Computed values

Task: estimate the r2SCAN+rVV10 result for CaMn2P2 [#164].
Answer: mean atomic volume 19 A^3/atom

Task: estimate the HSE06 result for NaF [#160].
Answer: mean atomic volume 12 A^3/atom
Experiment gives NaF (Fm-3m) a volume of 12.44 Å³/atom (303 K, diffraction).

Task: estimate the r²SCAN result for K2COS2·2H2O [C2].
Answer: mean atomic volume 16 A^3/atom

Q: What does PBEsol give for RbAlMo2O8 [#12]?
A: The mean atomic volume is 18 A^3/atom.

Q: What does r²SCAN give for Si3BN5 [#12]?
A: The mean atomic volume is 10 A^3/atom.

Q: What does r²SCAN give for BaInGa [#186]?
A: The mean atomic volume is 30 A^3/atom.

Task: estimate the r²SCAN result for TaVC2 [#166].
Answer: mean atomic volume 10 A^3/atom

Q: What does HSEsol give for CaCuP [P63/mmc]?
A: The mean atomic volume is 18 A^3/atom.

Q: What does r2SCAN+rVV10 give for Sn5Ge2As2Te10 [#166]?
A: The mean atomic volume is 29 A^3/atom.

Task: estimate the r²SCAN result for NaScS2 [#227].
Answer: mean atomic volume 20 A^3/atom

Q: What does r²SCAN give for CaThTa2O8 [#3]?
A: The mean atomic volume is 13 A^3/atom.

Q: What does r2SCAN+rVV10 give for CsPdBr3 [#72]?
A: The mean atomic volume is 34 A^3/atom.